Calculations on a neutral Sc vacancy in ScRuB (space group P31m) (27-atom cell, from the pure elements) with PBEsol yield a ΔE_f of 4.99 eV. Calculations on MnCoGe2 (space group P6/mmm) with r²SCAN (remark: doubtful: it includes the strain energy of another functional's geometry) yield an E_form of -0.07 eV/atom. Calculations on the P_Se defect (6-fold site) in Bi₂Se (space group #164) (sublattice concentration 1/12) with LDA yield a density of electronic states g(E) within roughly 0.4 eV on either side of the Fermi level of 0.587 states/eV per atom. Calculations on SiSn(0 0 1) (space group #51) (hydrogen-terminated film, 12.1 Å thick) with PBEsol yield a computed min. direct gap of 0.258 eV. Calculations on a (001) surface slab of VO₂ (around 7 Å in thickness) with PBE yield a work function of 4.82 eV. Calculations on SrCaGe(0 0 1) (space group #62) (18.4 Å slab) with HSE06@PBE yield a computed min. direct gap of 0.446 eV. With rev-vdW-DF2, we obtain for the neutral V_W defect in NbWTe₄ (space group #187) (24 atoms per supercell) an average displacement of first-nearest-neighbor atoms away from the defect site of -0.071 Å and a maximum host-atom displacement Δr_max of 0.154 Å. With PBE, we obtain for AuSn₂Sb₂(1 0 0) (space group #41) (6.6 Å slab) (remark: doubtful: it includes the strain energy of another functional's geometry) a surface formation energy of 0.34 J/m2. With r²SCAN, we obtain for zinc-blende GaSb (space group F-43m) a computed HOMO-LUMO gap of 0.113 eV. With rev-vdW-DF2, we obtain for Mg₃ZnI₈ (space group #164) a K_0 of 18 GPa. With HSE06@PBE, we obtain for the (010) surface of In2GaP2As (space group Imm2) (6.1 Å film) a computed bandgap energy of 1.09 eV. With PBE, we obtain for Cu₃TeS₃Cl (space group #160) a cell length a of 7.444 Å, a cell parameter along the c axis of 10.36 Å, a calculated density of 4.509 g/cm^3, a mean nearest-neighbour distance of 2.338 Å and a mean Cu–neighbor distance (4 nearest neighbors) of 2.356 Å. Measurements on it find a = 7.361, c = 10.401 Å (293 K, diffraction). Calculations on A-type Y₂O₃(0001) (5.8 Å slab) with LDA (remark: doubtful: it includes the strain energy of another functional's geometry) yield a surface formation energy of 1.12 J/m2. Experimentally, Y2O3 (cubic, Ia-3) has a mean surface energy of 1.66 J/m² (surface enthalpy). Calculations on SnSi₂Ge₃ (space group #156) with r²SCAN (remark: doubtful) yield a density of electronic states g(E) within roughly 0.2 eV on either side of the Fermi level of 0.021 states/eV per atom. With PBE, we obtain for epsilon-FeSi-type NiSi(0 0 1) (8.9 Å slab) a work function of 4.72 eV. When NiSi (Pnma) is measured, the work function is 4.7 eV. Calculations on PdSeS(0 1 0) (space group #29) (5.7 Å slab) with PBEsol yield a surface formation energy of 0.39 J/m2. With LDA, we obtain for the In_Ga defect (site 2 of 2) in Ga₂AlAs₃ (space group #186) (sublattice concentration 1/12) (remark: doubtful: it includes the strain energy of another functional's geometry) a substitution energy E_sub of 0.35 eV. Calculations on Sr₂SnBiP₂ (space group #99) with PBE yield a cell length a of 4.445 Å, a cell parameter along the c axis of 9.112 Å, a calculated density of 5.210 g/cm^3, a mean nearest-neighbour distance of 2.708 Å and a shortest nearest-neighbor distance of 2.501 Å. With PBEsol, we obtain for Pb₂ZrTiO₆(0 1 0) (space group #38) (8.0 Å slab) a computed min. direct gap of 2.796 eV. Calculations on a 2D sheet of CdCl₂ (space group #166) (layer count 2) with HSE06@PBE yield an E_vac − E_CBM of 3.86 eV. With PBEsol, we obtain for Ti2V4TaNbSi8 (space group Amm2) an E_form of -0.43 eV/atom. Calculations on the (001) surface of rutile SnO2 (space group P42/mnm) (8.1 Å film) with rigid-ion Morse (force field) yield a surface formation energy of 2.57 J/m2. Calculations on Fe₅Co₄Pt (space group #123) with EAM (force field) (remark: doubtful: it relaxed to a cell whose proportions differ from the given one's by over 8%) yield a VRH shear modulus G of 73.67 GPa, a Young's modulus (Voigt–Reuss–Hill average) of 197.2 GPa, a c11 of 250.1 GPa, a c12 of 188.0 GPa, a c13 of 180.9 GPa and a c33 of 236.8 GPa. Calculations on WMo₂(0 0 1) (space group #69) (19.9 Å slab) with PBEsol yield a density of electronic states g(E) within roughly 0.2 eV on either side of the Fermi level of 0.714 states/eV per atom. Calculations on a neutral Ga vacancy in InGaZnO4 (space group R3m) (28-atom cell) with LDA yield a net spin magnetization integrated over the cell of 3 Bohr magnetons and a maximum site-projected spin moment of 0.478 Bohr magnetons. Calculations on the Zn_Cu defect in NiCuAl₂ (space group #123) (sublattice concentration 1/8) with PBE yield a cell length a of 2.934 Å, a cell parameter along the c axis of 5.944 Å, a mean distance between the dopant and its 14 nearest neighbours of 2.764 Å and a per-atom volume change ΔV/V_0 of 0.849 %. With PBE, we obtain for Ag₂GaAlO₄(112̄0) (space group #164) (4.5 Å slab) an IP of 5.41 eV. With SevenNet-0 (machine-learned potential), we obtain for MoCrB₂ (space group #109) a VRH shear modulus G of 86.59 GPa, a Young's modulus (Voigt–Reuss–Hill average) of 236.8 GPa, a c11 of 388.6 GPa, a c12 of 223.4 GPa, a c13 of 259.8 GPa and a c33 of 425.3 GPa. With PBEsol, we obtain for Li₄SeS (space group #123) a max. Γ phonon freq. (computed cell) of 494.3 cm⁻¹ and a formation energy referenced to the Fm3̄m phases of Li₂Se and Li₂S of 6.413 meV/atom. Calculations on TiMo₆ (space group #12) with PET-OMat-S (machine-learned potential) yield an E_form of -0.08 eV/atom. With PBEsol, we obtain for the neutral In_Al defect in In₂AlPSb₂ (space group #156) (24-atom supercell, referenced to the pure elements) a ΔE_f of -0.03 eV. With SevenNet-0 (machine-learned potential), we obtain for Si₂P₂S (space group #36) a VRH shear modulus G of 23.25 GPa, a Young's modulus (Voigt–Reuss–Hill average) of 57.15 GPa, a Poisson's ratio (Hill) of 0.229, a longitudinal wave speed c_L in a polycrystal of 5.169 km s⁻¹, a S-wave velocity of the polycrystalline material of 3.064 km s⁻¹ and a Debye temperature (elastic) of 371.3 K.